Simulation summary

ZrS2 in P42/nmc
functional: PBE
remark: without LO-TO splitting
highest-frequency Γ mode without LO–TO splitting: 361 cm-1
measured: ZrS2 (1T trigonal (phase I), P-3m1): highest zone-centre phonon = 332.7 cm⁻¹ (powder, Raman scattering)

germanium disulfide, ultrathin sheet, uniaxial strain εyy = -1.5%, y in-plane and ⊥ shortest lattice vector
functional: vdW-DF-cx
ionization potential (IP): 5.18 eV

ZnCdO2 in P4/mmm, +3.6% biaxial strain in the (100) plane, other dimensions held
functional: MACE-MPA-0 (machine-learned potential)
wavenumber of the lowest-lying optical phonon at the Brillouin zone centre (negative if imaginary): -168.4 cm-1

MoNbCN in R3m, no. 160, at a pressure of 12 GPa
functional: PW91
electronic DOS in a window of about ±0.2 eV centered on the Fermi energy: 0.386 states/eV per atom
average electron speed at the Fermi level: 5.340 10⁵ m/s

cubic sodium tantalate, under biaxial strain of +3% in the (001) plane, other dimensions fixed
functional: PBEsol
remark: doubtful
electron effective mass m*: 0.41 mₑ

CuFeOS in P3m1
functional: CHGNet 0.3.0 (machine-learned potential)
remark: not the ground state; without LO-TO splitting
highest-frequency Γ mode without LO–TO splitting: 312 cm-1

MgCd₃Sn₄O₈ in P3m1, no. 156
functional: PBEsol
mean atomic volume: 16.1 Å³ per atom

cubic cesium tin bromide
functional: GW (G0W0 from PBE)
computed minimum direct band gap: 0.829 eV

LaAlGe in I41md
functional: PET-MAD-S 1.6 (machine-learned potential)
mean atomic volume: 23.7 Å³ per atom
measured: volume = 23.23 Å³/atom (diffraction)

ordered Pd₂Ge₀.₅Si₀.₅ in C2/m, no. 12, biaxial ε∥ = -1.2%, (001) plane
functional: MACE-MPA-0 (machine-learned potential)
remark: doubtful
ΔE vs. the undeformed cell: 2.514 meV atom⁻¹
mean in-plane normal stress in the tension-positive convention: -2.053 GPa

VSSe in P-6m2, -2% biaxial strain in the (0001) plane
functional: LDA (VWN)
electronic DOS in a window of about ±0.2 eV centered on the Fermi energy: 1.004 states/eV per atom
largest local magnetic moment (spin contribution): 0.001 μ_B

TiMg in R3̄m, no. 166
functional: PBE
computed energy gap: 0.00 eV

wurtzite AlP in P63mc
functional: PBE0@PBE
computed energy gap: 3.31 eV
measured: AlP (F-43m): band gap = 2.45 eV (300 K, indirect)

Ta₃TiC₄ in Cmmm, no. 65
functional: LAK
enthalpy of formation: -0.79 eV atom⁻¹

indium monosulfide, ultrathin sheet, under an in-plane biaxial strain of +0.5%
functional: PBE
computed minimum direct band gap: 2.048 eV

AgAl in R-3m
functional: PBE
lattice parameter along the a axis: 2.959 Å
unit-cell parameter c: 26.96 Å
mass per unit volume: 6.572 g cm⁻³
average nearest-neighbour interatomic distance: 2.758 Å
measured: a = 2.975, c = 26.884 Å (diffraction)

PbSiC₂ in Pmm2, no. 25, at a pressure of 1 GPa
functional: revTPSS
computed energy gap: 0.00 eV

SnGeS₃Se in P1, no. 1
functional: optB86b-vdW
electron effective mass m*: 0.34 mₑ

tungsten trioxide in P4̄2₁m, no. 113
functional: LDA
remark: doubtful
electron effective mass m*: 0.32 mₑ
measured: WO3 (P21/c): electron mass = 0.9 m_e (298 K, approximate value)

cesium cobalt trichloride in P6₃/mmc, no. 194
functional: PBE
enthalpy of formation: -1.22 eV atom⁻¹

face-centered cubic platinum
functional: AM05
electronic DOS in a window of about ±0.2 eV centered on the Fermi energy: 1.743 states/eV per atom
average electron speed at the Fermi level: 4.429 10⁵ m/s
GH: 70.40 GPa
isotropic Young's modulus in the Voigt–Reuss–Hill (VRH) scheme: 195.6 GPa
stiffness matrix element C11: 367.5 GPa
stiffness matrix element C12: 257.2 GPa
measured: shear modulus = 61 GPa (fcc, commercial purity), Young's modulus = 172 GPa (in tension), C11 = 346.7 GPa (cubic, single crystal), C12 = 251 GPa (fcc)

ordered Cd₀.₅Hg₀.₅Se in P4̄m2, no. 115, biaxial ε∥ = +0.5%, (001) plane
functional: PBEsol
ΔE vs. the undeformed cell: 0.106 meV atom⁻¹
mean in-plane normal stress in the tension-positive convention: 0.162 GPa

GaTaCGe in P3m1, no. 156
functional: PBE
mean atomic volume: 17.5 Å³ per atom

Ge₄SSeTe₂, ultrathin sheet, under an in-plane biaxial strain of +3%
functional: HSE06@PBE
computed energy gap: 1.06 eV